Simulation summary

Zr3Fe (space group P4/mmm), Co substituting for Fe, 1 in 8; HSE; density of states N(E) averaged over approximately EF ± 0.4 eV 0.784 states/eV per atom; spin polarisation near the Fermi level -3.88 %; total magnetization of the cell 7.388 μB; largest local spin magnetic moment μ_spin 1.973 μB
AgPd₂Mg (space group P4/mmm), neutral magnesium vacancy (V(Mg)), 32 atoms/cell; rev-vdW-DF2; density of states N(E) averaged over approximately EF ± 0.4 eV 0.422 states/eV per atom
Mo₂VTiN₄ (space group P3m1); HSE; calculated band gap 0.0 eV
In₃Zr₅, slab cut parallel to the (110) plane, ~8 Å thick ({101} of the parent tetragonal lattice), outermost In replaced by Al; GGA-PBEsol; electron work function 4.1 eV
MoTiSiC₃ (space group P3m1); LDA; density of states N(E) averaged over approximately EF ± 0.4 eV 0.256 states/eV per atom
ordered ZnS₀.₆₂₅Te₀.₃₇₅ (space group Cm), substitutional aluminum impurity at the zinc site (Al(Zn)) (site 6 of 8), doped with 6.25% aluminum; PBEsol+D3(BJ); calculated widest band gap in the vicinity of the Fermi level 0.998 eV; calculated energy gap between occupied and unoccupied states 0.000 eV
In6AlP5Sb2 (space group P1), Ge substituting for Sb (site 1 of 2), 1 in 4; LDA (remark: doubtful: it includes the strain energy of another functional's geometry); substitution energy E_sub 0.5 eV
In₄V (space group Im3̄m); PBEsol+DMFT; maximum long-time d-shell magnetic moment in the paramagnetic phase 1.098 μB; max. instantaneous d moment 2.173 μB; effective mass enhancement 1.877
Cu₄La₂GeSbP₂ (space group I2₁2₁2₁); rev-vdW-DF2 (remark: doubtful: it includes the strain energy of another functional's geometry); E_f -0.7 eV/atom
AgPt₄ (space group I4/m); EAM (force field); Voigt–Reuss–Hill shear modulus 64.52 GPa; Young's modulus (Voigt–Reuss–Hill average) 179.1 GPa; elastic stiffness coefficient c11 339.6 GPa; elastic stiffness coefficient c12 223.8 GPa; elastic stiffness coefficient c13 237.6 GPa; elastic stiffness coefficient c33 326.7 GPa
Ga2SeTe2 (space group Cc); PET-MAD-S 1.6 (machine-learned potential); bulk modulus 27 GPa [observed: Ga2SeTe2 (defect zincblende, aperiodic 2D vacancy structures, F-43m): bulk modulus 38 GPa (powder, 300 K, high-pressure X-ray diffraction in diamond anvil cell)]
HfTi2Ru4Al (space group Pmmm); r²SCAN+SOC; V/N 15 Å^3/atom